Within DFT (PBEsol), α-tin (external pressure of 2 GPa) (remark: without LO-TO splitting) is found to have a highest optical phonon frequency at Γ of 193 cm⁻¹. In the lab, Sn (diamond cubic (alpha-Sn), Fd-3m) shows a highest zone-centre phonon of 198 cm⁻¹ (film, 300 K, Raman spectroscopy).
Within r2SCAN meta-GGA, TiNbCN in P4/mmm, no. 123 (remark: without LO-TO splitting) is found to have a highest optical phonon frequency at Γ of 597 cm⁻¹.
CdZrO3 (cadmium zirconate) in R-3, no. 148 was studied in PET-OMAD-S (machine-learned potential) (remark: without LO-TO splitting), where its highest optical phonon frequency at Γ equals 619 cm⁻¹.
Within PET-OMAD-S (machine-learned potential), rock salt zirconium carbide (external pressure of 6 GPa) (remark: doubtful: the result may have an error that comes from the set-up or the analysis; without LO-TO splitting) is found to have a highest optical phonon frequency at Γ of 427 cm⁻¹. When ZrC (Fm-3m) at ambient pressure is measured, the zone-centre TO phonon is 13 THz (zone-centre optical mode, TO and LO not distinguished).